γ-CuI in F-43m
functional: r2SCAN+D3(BJ)
density: 5.925 g cm⁻³
avg. NN distance rNN: 2.588 Å
a-axis lattice constant: 5.977 Å
shortest interatomic distance involving Cu: 2.588 Å
experimental value: density 5.69 g/cm³ (marshite, zincblende), a = 6.034 Å (γ, zincblende, 298 K, neutron powder diffraction)

L12 VPt3
functional: PBEsol
density: 18.25 g cm⁻³
avg. NN distance rNN: 2.735 Å
a-axis lattice constant: 3.868 Å
mean V-site bond distance (CN = 12): 2.735 Å
experimental value: a = 3.879 Å (diffraction)

LiBiF4 in R-3m, #166
functional: LDA
density: 6.335 g cm⁻³
avg. NN distance rNN: 2.150 Å
a-axis lattice constant: 3.999 Å
cell length c: 16.57 Å
mean Li-site bond distance (CN = 8): 2.313 Å

BAl2As2Sb in Imm2, #44
functional: PBEsol
density: 4.373 g cm⁻³
avg. NN distance rNN: 2.250 Å
a-axis lattice constant: 3.890 Å
unit-cell edge length b: 11.68 Å
cell length c: 5.621 Å
mean B-site bond distance (CN = 4): 2.208 Å

ordered Rb0.5Li0.5NbO3 in R3, #146
functional: PBE
density: 3.747 g cm⁻³
avg. NN distance rNN: 2.004 Å
a-axis lattice constant: 5.365 Å
cell length c: 19.96 Å
mean Rb-site bond distance (CN = 6): 2.941 Å

tantalum arsenide in Fm-3m, #225
functional: PBEsol
density: 12.00 g cm⁻³
avg. NN distance rNN: 2.606 Å
a-axis lattice constant: 5.213 Å
shortest interatomic distance involving Ta: 2.606 Å

AgNiZn in P-62m, #189
functional: PBEsol
density: 9.226 g cm⁻³
avg. NN distance rNN: 2.465 Å
a-axis lattice constant: 6.154 Å
cell length c: 3.819 Å
mean Ag-site bond distance (CN = 11): 2.790 Å

HfMn5O6 in P-6, #174
functional: PBEsol
remark: not the ground state
density: 7.000 g cm⁻³
avg. NN distance rNN: 2.037 Å
a-axis lattice constant: 5.111 Å
cell length c: 5.760 Å
average distance from the Mn site to the atoms in its nearest-neighbour shell: 2.106 Å

Zr2CN in P-3m1, #164
functional: r²SCAN
density: 6.869 g cm⁻³
avg. NN distance rNN: 2.303 Å
a-axis lattice constant: 3.294 Å
cell length c: 16.09 Å

ordered Ta0.5Nb0.5C in P-6m2, #187
functional: PBE
density: 9.352 g cm⁻³
avg. NN distance rNN: 2.149 Å
a-axis lattice constant: 3.722 Å
cell length c: 4.408 Å
mean C-site bond distance (CN = 4): 2.163 Å

HfTi2SiO8 in Pmmm, #47
functional: PBEsol
density: 5.706 g cm⁻³
avg. NN distance rNN: 1.908 Å
a-axis lattice constant: 2.958 Å
unit-cell edge length b: 6.483 Å
cell length c: 6.530 Å
mean Si-site bond distance (CN = 6): 1.893 Å

InBP2 in R3m, #160
functional: PBEsol
density: 4.359 g cm⁻³
avg. NN distance rNN: 2.118 Å
a-axis lattice constant: 3.629 Å
cell length c: 18.80 Å
average distance from the P site to the atoms in its nearest-neighbour shell: 2.115 Å